Within r2SCAN meta-GGA, Pb₃Sn₅Si₂ in No. 44 ((010)-plane biaxial strain: -4.5%) is found to have an average volume per atom of 32.1 Å³/atom.
Within DFT (PBEsol), AuPd₂Te₆ in No. 162 is found to have an average volume per atom of 24.4 Å³/atom.
SnTi₃O₈ in No. 71 was studied in HSE06 hybrid DFT, where its average volume per atom equals 10.7 Å³/atom.
As measured, MgCuSb (F-43m) has a volume of 19.55 Å³/atom (diffraction). Within LAK, half-Heusler MgCuSb in F-43m is found to have an average volume per atom of 20.4 Å³/atom.
Within r2SCAN meta-GGA, Ir₃Ru₂NiBa₃As₆ in No. 22 ((100)-plane biaxial strain: +2.4%) is found to have an average volume per atom of 22.0 Å³/atom.
Within PET-MAD-S 1.6 (machine-learned potential), CsTaAs2O8 in C2/m (+0.5% biaxial strain in the (010) plane) is found to have an average volume per atom of 18.1 Å³/atom.
CuNa₂SbS₄ in No. 38 ((001)-plane biaxial strain: -3%) was studied in DFT (PBEsol), where its average volume per atom equals 24.3 Å³/atom.
Ti₂PbBaO₆ in No. 25 was studied in HSE06 hybrid DFT, where its average volume per atom equals 12.7 Å³/atom.
Within TPSS, ordered In₀.₅Al₀.₅Te in No. 160 is found to have an average volume per atom of 28.6 Å³/atom.
Within vdW-DF-cx, In₂B₂P₃As in No. 156 is found to have an average volume per atom of 18.0 Å³/atom.
SnPbGa₂Rb₂ in No. 99 was studied in DFT (PBEsol), where its average volume per atom equals 32.5 Å³/atom.
Rb3RhClF5 in Cm was studied in DFT (PBEsol), where its average volume per atom equals 23.7 Å³/atom.
Hg₃SeTe₂ in No. 119 (under 4 GPa) was studied in r2SCAN meta-GGA, where its average volume per atom equals 31.1 Å³/atom.
Within PET-OMat-S (machine-learned potential), Mg3Y2Lu2Co2 in Pm is found to have an average volume per atom of 23.3 Å³/atom.
Within HSE12s, Zn₂MoTi₂Zr in No. 65 (+1.5% strain applied along the [001] axis) is found to have an average volume per atom of 16.8 Å³/atom.
Within PET-OMat-S (machine-learned potential), CoTa₂B₂ in No. 71 is found to have an average volume per atom of 11.1 Å³/atom.
Sb₆MoO₁₂ in No. 148 was studied in PET-OMAD-S (machine-learned potential), where its average volume per atom equals 15.3 Å³/atom.
Within PET-OMat-S+D3(BJ) (machine-learned potential), SnK₂F₆ in No. 162 is found to have an average volume per atom of 18.1 Å³/atom.
When unstrained K2MnS2 (Ibam) is measured, the volume is 27.06 Å³/atom (diffraction). K2MnS2 in Ibam (+0.75% uniaxial strain along [100]) was studied in MACE-MPA-0+D3(BJ) (machine-learned potential), where its average volume per atom equals 26.8 Å³/atom.
Within r²SCAN+SOC, Zr₄MgN₅ in No. 71 ((001)-plane biaxial strain: -1.5%) is found to have an average volume per atom of 11.5 Å³/atom.
As measured, C10H8BrN3O2 (P21/m) has a volume of 11.20 Å³/atom (250 K, diffraction). C₁₀H₈BrN₃O₂ in No. 11 was studied in rVV10, where its average volume per atom equals 10.5 Å³/atom.
When unstrained LiBGeO4 (I-4) is measured, the volume is 9.99 Å³/atom (diffraction). Within DFT (PBEsol), LiBGeO₄ in No. 82 ((110)-plane biaxial strain: -0.5%) is found to have an average volume per atom of 10.0 Å³/atom.
WOBr2I2 in P-1 (P-1 order with 71% unlike pairs) was studied in rev-vdW-DF2, where its average volume per atom equals 28.8 Å³/atom.
Ta₂AgNaN₄ in No. 5 (ordered, space group C2) was studied in PET-OMAD-S (machine-learned potential), where its average volume per atom equals 14.8 Å³/atom.